- WTi2V2C5 (R3m), +2.4% biaxial strain in the (0001) plane: PET-MAD-S 1.6 (machine-learned potential) total energy per atom referenced to zero strain 15.87 meV per atom, average in-plane stress (tensile positive) 10.67 GPa
- Co2Ge (Pnma), +1% biaxial strain in the (010) plane: vdW-DF2 total magnetic moment per atom 0.35 μB per atom
- 4H-zinc(II) sulfide, -0.75% biaxial strain parallel to (0001): DFT (LDA) cell volume per atom 18.5 Å³/atom; vs observed: unstrained ZnS (4-layer polytype, P63mc): volume 19.81 Å³/atom (diffraction)
- Cu2InAlO4 (P312): DFT (PBE) calculated VBM–CBM gap 0.86 eV
- trigonal Sc<sub>3</sub>Ga<sub>5</sub>BAl<sub>3</sub>N<sub>12</sub> (#157): DFT (r2SCAN) calculated VBM–CBM gap 2.73 eV
- CaPb2Zr3O9 (P4mm), -1% biaxial strain in the (001) plane: revTPSS calculated smallest direct gap 3.292 eV
- orthorhombic Ni<sub>8</sub>GeSi<sub>3</sub> (#44), under 8 GPa pressure: DFT (PBEsol) mean density of states in a window of roughly ±0.4 eV centred on E<sub>F</sub> 0.489 states/eV per atom
- trigonal ZnMg<sub>2</sub>S<sub>3</sub> (#164): DFT (PBEsol) lowest zone-center optical phonon frequency (negative if imaginary) 100.3 cm-1, average high-frequency dielectric constant 6.599, directionally averaged long-wavelength refractive index 2.569, birefringence Δn (n<sub>e</sub> − n<sub>o</sub>) -0.045
- rock-salt vanadium monohydride: LAK mean density of states in a window of roughly ±0.2 eV centred on E<sub>F</sub> 0.761 states/eV per atom, ⟨v<sub>F</sub>⟩ 2.663 10⁵ m/s
- γ-Ge3N4 (Fd-3m): DFT (PBE) ε(0) 16.3; vs observed: Ge3N4 (phase not stated): static permittivity 6.5 (film)
- orthorhombic HfPb<sub>3</sub>F<sub>10</sub> (#47): DFT (PBE) cell volume per atom 14.5 Å³/atom
- tetragonal PdSrF<sub>4</sub> (#140): DFT (PBEsol) conduction-band effective mass 1.79 m₀
- RuRh2Co3 (P3m1): MACE-MPA-0 (machine-learned potential) (remark: without LO-TO splitting) highest Γ-point phonon frequency 261 cm-1
- tetragonal TiBaO<sub>2</sub>S (#123), under 2.5 GPa pressure: MACE-MPA-0+D3(BJ) (machine-learned potential) cell volume per atom 15.7 Å³/atom
- rhombohedral SnSiGe<sub>2</sub> (#166): DFT (PBE) mean density of states in a window of roughly ±0.2 eV centred on E<sub>F</sub> 0.198 states/eV per atom
- rhombohedral InScCdO<sub>4</sub> (#160), +1.5% [0001] uniaxial strain: DFT (PBE) calculated smallest direct gap 1.206 eV
- GePN3 (Amm2): DFT (PBEsol) cell volume per atom 11.8 Å³/atom
- trigonal GeSSe (#156), -0.8% biaxial strain parallel to (0001): PBE+D3 (remark: without LO-TO splitting) highest Γ-point phonon frequency 348 cm-1
- tetragonal Tc<sub>2</sub>ThSi<sub>2</sub> (#139), +1.6% biaxial strain in (001), no Poisson relaxation: DFT (r2SCAN) calculated VBM–CBM gap 0.00 eV
- tetragonal tungstic oxide (#129): DFT (r2SCAN) Voigt–Reuss–Hill shear modulus 97.57 GPa, Young's modulus E in the Hill approximation 244.5 GPa, structural energy difference relative to the P4/ncc form 4.57 meV per atom, Poisson's ratio ν<sub>H</sub> in the Hill approximation 0.253, longitudinal acoustic velocity (polycrystalline average) 6.537 km s⁻¹
- rhombohedral SrB<sub>2</sub>MnO<sub>6</sub> (#148): PBE+U lattice parameter a 4.850 Å, c 16.64 Å
- Al2TaNbO8 (Pnc2): DFT (PBEsol) formation energy -2.98 eV/atom
- orthorhombic cobalt monoaluminide (#25), -2.25% [001] uniaxial strain: DFT (PBE) mean density of states in a window of roughly ±0.2 eV centred on E<sub>F</sub> 0.906 states/eV per atom, spin polarisation near the Fermi level -39.51 %, highest spin magnetic moment among all atomic sites 1.094 μB
- rhombohedral B<sub>5</sub>P<sub>3</sub>N<sub>2</sub> (#160): PET-OMAD-S (machine-learned potential) formation energy -0.34 eV/atom